Calculated properties

thallium platinum fluoride (Tl2PtF6) (space group P-3m1, No. 164) | r²SCAN | magnetization M 0.00 Bohr magnetons per atom
gadolinium ruthenium silicide (GdRuSi) (space group P4/nmm, No. 129) | r²SCAN | magnetization M 2.57 Bohr magnetons per atom [experiment: saturation moment per atom 2.133 μB (magnetization)]